## URhIn in P-62m
DFT-PBEsol results
volume per atom: 20.0 A^3/atom

## La1 Mn2 N1 Si1 in #63
DFT-r2SCAN results
volume per atom: 16.0 A^3/atom

## Co1 Cu1 Nb1 in #194
HSE12 results
volume per atom: 13.0 A^3/atom

## Al2 Co3 Si1 in #123, spins alternating (110) planes
DFT-r2SCAN results
volume per atom: 11.1 A^3/atom

## ZrTiSe4 in C2/m
DFT (LDA) results
volume per atom: 22.7 A^3/atom
experimental value: ZrTiSe4 (P2/m): volume = 23.13 Å³/atom (diffraction)

## O8 Pb1 Sn3 in #6, +1% biaxial strain in the (001) plane
DFT-r2SCAN results
volume per atom: 12.2 A^3/atom

## Ag1 Mn1 S2 in #194
MACE-MPA-0 (machine-learned potential) results
volume per atom: 18.3 A^3/atom

## Se1 Tl2 in #164
WC results
volume per atom: 31.4 A^3/atom

## Cr1 N4 V2 W1 in #65
MACE-MPA-0 (machine-learned potential) results
volume per atom: 8.9 A^3/atom

## In5 Te6 in #12, -1.5% biaxial strain in the (010) plane
DFT-HSE06 results
volume per atom: 30.3 A^3/atom

## Au1 Cu2 Li1 in #119
DFT-r2SCAN results
volume per atom: 13.1 A^3/atom

## TiNiGe in P-62m, -0.8% biaxial strain in the (10-10) plane
optPBE-vdW results
volume per atom: 14.0 A^3/atom

## Ba2 Bi1 K1 O5 in #71
LAK results
volume per atom: 19.3 A^3/atom

## Ir1 Mn4 Ta5 in #123
DFT-r2SCAN results
volume per atom: 14.5 A^3/atom

## Rh2 V3 in #15
DFT-PBEsol results
volume per atom: 13.2 A^3/atom

## Fe1 O4 Pt1 in #44
DFT-PBEsol results
volume per atom: 9.7 A^3/atom

## CO in Pnma, at 1 GPa
r²SCAN+D3(BJ) results
volume per atom: 17.0 A^3/atom

## C3 Cr2 Ta4 in #156
DFT-HSE06 results
volume per atom: 12.3 A^3/atom

## Bi2 S2 Te1 in #71
DFT-HSE06 results
volume per atom: 32.4 A^3/atom

## Cr1 Fe3 Te4 in #215
MACE-MPA-0 (machine-learned potential) results
volume per atom: 24.3 A^3/atom

## C20H16Br2 in #2, at 4.5 GPa
r²SCAN+D3(BJ)+SOC results
volume per atom: 8.4 A^3/atom
experimental value: C20H16Br2 (P-1) at ambient pressure: volume = 10.60 Å³/atom (133 K, diffraction)

## Nb1 Ta1 Te8 V1 W1 in #8, +1.5% biaxial strain in the (100) plane
rVV10 results
volume per atom: 27.7 A^3/atom

## Hf1 Pb1 S3 in #148
DFT-PBEsol results
volume per atom: 24.5 A^3/atom
experimental value: Hf1 Pb1 S3 (Pnma): volume = 23.40 Å³/atom (diffraction)

## Co1 O6 Pb1 Ru1 in #163
DFT-r2SCAN results
volume per atom: 12.0 A^3/atom

## Au2AgSb in P4/mmm
BLYP results
volume per atom: 21.8 A^3/atom

## Sr2YScPd4Zn4 in C2/m
HISS results
volume per atom: 22.0 A^3/atom

## Au4 Hf2 Pd3 in #12, +2.4% uniaxial strain along [010]
DFT-HSE06 results
volume per atom: 17.0 A^3/atom

## Co2 Cu2 Ni1 in #2, P-1 order with 61% unlike pairs
EAM (force field) results
volume per atom: 11.3 A^3/atom

## Co6 Ni1 Ta2 V2 in #156, -4.5% biaxial strain in the (0001) plane
DFT-PBEsol results
volume per atom: 11.5 A^3/atom

## Pb1 S1 in #160
DFT (LDA) results
volume per atom: 30.5 A^3/atom
experimental value: Pb1 S1 (Fm-3m): volume = 26.06 Å³/atom (250 K, diffraction)

## Cr4 In1 Ni1 Se8 in #216, +0.75% uniaxial strain along [001]
DFT-PBEsol results
remark: doubtful
volume per atom: 20.2 A^3/atom

## Ag1 In2 Ni1 Pd2 in #156, -1% biaxial strain in the (11-20) plane
PET-MAD-S 1.6 (machine-learned potential) results
volume per atom: 16.1 A^3/atom